Calculated properties

r²SCAN50 gives monoclinic As4 Se5 (P2_1/m, no. 11) (at 3 gigapascals) a calculated band gap of 3.51 eV.

TPSS predicts that trigonal Be3 S4 Te2 Zn3 (P3m1, no. 156) has a calculated band gap of 1.56 eV.

HLE16 gives orthorhombic Cd3 Se2 Te3 Zn2 (Imm2, no. 44) (+2% biaxial strain in (010), no Poisson relaxation) a calculated band gap of 1.41 eV.

CAM-B3LYP gives triclinic Cd1 Hg5 S2 Se4 (P1, no. 1) a calculated band gap of 2.47 eV.

DFT-PBEsol predicts that rhombohedral Bi4 Cd1 Ga4 Te1 (R3m, no. 160) has a calculated band gap of 0.00 eV.

rev-vdW-DF2 gives AgB (R-3m) a calculated band gap of 0.00 eV.

hybrid DFT (HSE06) gives tetragonal Cd2 Hg1 Mg1 Se4 (I-42m, no. 121) a calculated band gap of 1.55 eV.

In the lab, LaVO4 (monoclinic monazite, P21/c) at ambient pressure shows a band gap of 3.5 eV (powder). DD-r²SCANH+SOC predicts that tetragonal LaVO4 (I4_1/amd, no. 141) (at 1.5 gigapascals) has a calculated band gap of 5.66 eV.

hybrid DFT (HSE06) gives trigonal Al2 As3 B1 (P3m1, no. 156) ((0001) plane strained biaxially by +2%) a calculated band gap of 1.02 eV.

hybrid DFT (HSE06) gives rhombohedral Al1 Cu1 Ru2 (R-3m, no. 166) (keeping the Ru2NiCu lattice) a calculated band gap of 0.00 eV.

r²SCAN0 predicts that trigonal Ba3 O1 Te2 (P-3m1, no. 164) has a calculated band gap of 2.85 eV.

In the lab, Se2 Si1 (phase not stated) shows a band gap of 2.4 eV. rVV10 predicts that trigonal Se2 Si1 (P-3m1, no. 164) has a calculated band gap of 0.30 eV.

hybrid DFT (HSE06) predicts that monoclinic Br1 Cl1 In2 (Pm, no. 6) has a calculated band gap of 1.78 eV.

PBEsol+DMFT predicts that tetragonal Mo1 Ta2 W3 (P4/mmm, no. 123) has a calculated band gap of 0.00 eV.

hybrid DFT (HSE06) predicts that hexagonal Ag1 Au1 (P-6m2, no. 187) has a calculated band gap of 0.00 eV.

HSE06+D3(BJ) gives InSb3SeTe5 (R3m) a calculated band gap of 0.38 eV.

HISS+SOC predicts that trigonal Al1 Ga4 In1 Sb6 (P3m1, no. 156) has a calculated band gap of 0.55 eV.

optPBE-vdW gives orthorhombic Ni1 Si2 Ta2 (Immm, no. 71) a calculated band gap of 0.00 eV.

DFT-PBEsol gives rhombohedral La1 Ni1 Pt1 Zn1 (R3m, no. 160) a calculated band gap of 0.00 eV.

HISS gives orthorhombic Ru5 V1 (Cmmm, no. 65) a calculated band gap of 0.00 eV.

hybrid DFT (HSE06) predicts that tetragonal Bi1 In2 P1 (P-4m2, no. 115) has a calculated band gap of 0.00 eV.

When SnS0.75Se0.25 (alloy, orthorhombic, Pnma) is measured, the smallest direct gap is 1.2 eV (film, UV-Vis transmission). r²SCAN+SOC predicts that tetragonal S3 Se1 Sn4 (I4/mmm, no. 139) (keeping the Pb4S3Se lattice) (remark: doubtful: so small a gap may close between the k-points) has a calculated band gap of 0.07 eV.

Measurements on Sr (phase not stated) find a band gap of 0 eV (metallic, no gap). hybrid DFT (HSE06) gives hcp Sr (P63/mmc) a calculated band gap of 0.00 eV.

HSEsol gives tetragonal Fe1 Pd5 Ru2 (I4/mmm, no. 139) (remark: not the ground state) a calculated band gap of 0.00 eV.